Calculated properties

orthorhombic RuAl6 intermetallic (space group Cmcm, no. 63) by optB88-vdW -> electronic DOS in a window of about ±0.4 eV centered on the Fermi energy 0.277 states/eV per atom
Cd2Zn2S3Se (space group R3m), (11-20) surface, 8.0 Å film by SevenNet-0 (machine-learned potential) -> surface energy γ 0.34 J/m²
Nb2W2Se7Te (space group P1), I substituting for Se (site 3 of 7), 1 in 14 by mTASK -> electronic DOS in a window of about ±0.4 eV centered on the Fermi energy 0.335 states/eV per atom
kesterite-type Cu2ZnSnS4, Rh on the Zn site, 1 out of 4 by BEEF-vdW (remark: doubtful) -> net μ_spin per cell 0.110 Bohr magnetons, maximum atom-resolved spin moment 0.061 Bohr magnetons
rhombohedral Sc2Co3Al intermetallic (space group R-3m, no. 166), Si on the Al site, 1 out of 4 by r²SCAN -> substitutional energy -1.11 eV
tetragonal ordered Mg0.8Zn0.2Y (space group P4/mmm, no. 123) by SevenNet-0 (machine-learned potential) -> B0 47 GPa
MgCdZnTe3 (space group Cm), (010) surface, 4.5 Å film by HSE06 -> avg. NN distance rNN 2.642 Å, film thickness (nucleus to nucleus) 2.714 Å, minimum nearest-neighbour distance 2.574 Å
tetragonal LaPdGa2Al4 intermetallic (space group P4/mmm, no. 123), Cu on the Pd site, 1 out of 4 by MACE-MPA-0 (machine-learned potential) -> substitutional energy 1.45 eV
trigonal Cu4Zn3Al2 intermetallic (space group P-3m1, no. 164), (10-10) slab, 14.3 Å thick film by HSE06 -> computed electronic band gap 0.00 eV
CaLa2Ir intermetallic, (11-20) slab, ≈8-Å-thick layer with the outermost Ca substituted by Sr, indices in the ordered crystal's lattice basis by r²SCAN -> electronic DOS in a window of about ±0.2 eV centered on the Fermi energy 1.160 states/eV per atom
Ti2Pd2Au2InAl (space group P-4m2), neutral Al-on-Pd antisite, 32-atom cell by BEEF-vdW -> electronic DOS in a window of about ±0.4 eV centered on the Fermi energy 0.616 states/eV per atom
beta-MoGe2 (space group I4/mmm, no. 139), Lu on the Mo site, 1 out of 9 by MACE-MPA-0 (machine-learned potential) -> substitutional energy -0.03 eV
Pb3Sn2SeTe4 (space group I4/mmm) by HISS -> computed minimum direct energy gap 0.440 eV
monoclinic magnesium cadmium mercury telluride MgCd2Hg2Te5 (space group Cm, no. 8), Sb on the Cd site (site 2 of 2), 1 out of 6 by r²SCAN (remark: doubtful: the moment doesn't fit the electron count, so bands are partly filled on this k-mesh) -> net μ_spin per cell 0.778 Bohr magnetons, maximum atom-resolved spin moment 0.287 Bohr magnetons
pyrite-type MgO2, Br on the O site, 1 out of 32 by r²SCAN -> net μ_spin per cell 1 Bohr magnetons, maximum atom-resolved spin moment 0.576 Bohr magnetons
orthorhombic K2SiF2Br2Cl2 (space group Fmmm, no. 69) by HSE06 -> volumetric mass density 2.684 g cm⁻³, avg. NN distance rNN 2.336 Å, length of lattice vector a 9.040 Å, lattice constant b 9.957 Å, cell length c 10.31 Å, average distance between K and its 12 nearest neighbours 3.481 Å
tetragonal Ag4Cu intermetallic (space group I4/m, no. 87), (101) slab, 10.0 Å thick film by HSE12 (remark: doubtful) -> electronic DOS in a window of about ±0.2 eV centered on the Fermi energy 0.261 states/eV per atom
tetragonal yttrium scandium telluride YScTe (space group P4/nmm, no. 129), (100) slab, 8.4 Å thick film by HLE17 -> electronic DOS in a window of about ±0.2 eV centered on the Fermi energy 1.085 states/eV per atom
monoclinic strontium vanadium nitride Sr2VN3 (space group C2/c, no. 15), (001) slab, 6.1 Å thick film by PBEsol -> surface energy γ 1.00 J/m²
Ba2OsBiO6 (space group R-3), S substituting for O, 1 in 18 by HSE06 (remark: not the ground state) -> length of lattice vector a 6.079 Å, cell length c 14.88 Å, mean dopant–nearest-neighbour distance 2.354 Å, lattice volume change on a per-atom basis 3.489 %
WMo2Te6 (space group P-6m2), neutral Te vacancy (site 2 of 3), 36-atom cell by r2SCAN+rVV10 -> average outward movement of the atoms coordinating the defect site -0.102 Å, maximum host-atom displacement 0.103 Å
trigonal magnesium niobium oxide Mg4Nb2O9 (space group P-3c1, no. 165) by HSE06 -> volume 10.7 A^3/atom [experiment: volume 10.79 Å³/atom (diffraction)]
rhombohedral Nb2Cr3Co intermetallic (space group R-3m, no. 166) by HSE06 -> electronic DOS in a window of about ±0.4 eV centered on the Fermi energy 0.816 states/eV per atom
triclinic ordered SnS0.5Se1.5 (space group P-1, no. 2), 2D sheet, 2 layers thick by r2SCAN+D3(BJ) -> energy of cleavage 0.28 J/m²